Calculated properties

double perovskite Ba$_2$MoNiO$_6$ [#225], Ni$_{Mo}^{0}$ center, supercell size: 40 atoms, reference: pure elements by r²SCAN+rVV10 (remark: not the ground state) => defect formation energy 8.66 eV
TiGa2 [I41/amd], (001) surface, 18.1 Å film by HSEsol (remark: doubtful: it includes the strain energy of another functional's geometry) => surface formation energy 1.55 J m⁻²
(0001) CaMg$_3$Cu$_3$ surface [#176], 10.6 Å thick layer by r²SCAN+D3(BJ)-ATM => work function Φ 3.44 eV
(010) In$_2$Ga$_3$AsSb$_4$ surface [#44], 4.4 Å thick layer by LDA => ionization energy 4.81 eV
tetragonal BaWO$_4$, Rb$_{Ba}$ center, sublattice concentration 1/4 by PBEsol => net spin magnetisation per cell 1 μ_B, largest local magnetic moment (spin contribution) 0.078 μ_B
Li4OBr2 [I4/mmm], Zn substituting for Li (10-fold site), 1 in 36 by rMS-RPBEl => net spin magnetisation per cell 1 μ_B, largest local magnetic moment (spin contribution) 0.284 μ_B
(110) Sc$_3$Rh$_2$Ag surface [#123], 6.8 Å thick layer by r²SCAN+D3(BJ)-ATM => work function Φ 3.82 eV
(001) PtNi$_2$ surface [#141], 5.5 Å thick layer by PBEsol+DMFT => max. long-lived d moment (PM state) 0.635 μ_B, max. d-shell μ$_{inst}$ 1.070 μ_B, quasiparticle mass enhancement 2.599
ordered HfSe$_{1.5}$Te$_{0.5}$ [#6], 2D sheet, 2-layer-thick film by mBEEF (remark: doubtful) => ionization energy 5.37 eV
La$_3$Cu$_3$Bi$_4$ [#220] by r²SCAN => lattice parameter a 10.08 angstrom; vs experimental value: a = 9.97 Å
InAsP2Se6 [P21] by r²SCAN => effective mass of electrons 0.48 mₑ
(110) Ir$_5$Rh surface [#38], 3.5 Å thick layer by PET-OMat-S (machine-learned potential) => surface formation energy 2.55 J m⁻²
Ta$_5$Rh$_4$Pd [#123] by r²SCAN => lattice parameter a 2.842 angstrom, unit-cell edge length c 19.45 angstrom, ρ 15.04 g/cc, mean nearest-neighbor separation 2.781 angstrom, closest atom–atom distance 2.768 angstrom
Pt8Al21 [I41/a] by BLYP => mean density of states in a window of roughly ±0.4 eV centred on E$_F$ 0.212 states/eV per atom
(11$\bar{2}$0) PtPd$_5$ surface [#187], 6.8 Å thick layer by r²SCAN => mean density of states in a window of roughly ±0.2 eV centred on E$_F$ 2.000 states/eV per atom
VTe4 [P4/nbm], sheet, 1 layer by r²SCAN+D3(BJ) => work function Φ 5.06 eV